First-principles data

CoTaO4 in #12 / derived from a Pourbaix diagram (r2SCAN+U, with tabulated energies of ions and oxides) / maximum Pourbaix decomposition energy per Co atom at pH 0 from 1.23 to 1.8 V 0.97 eV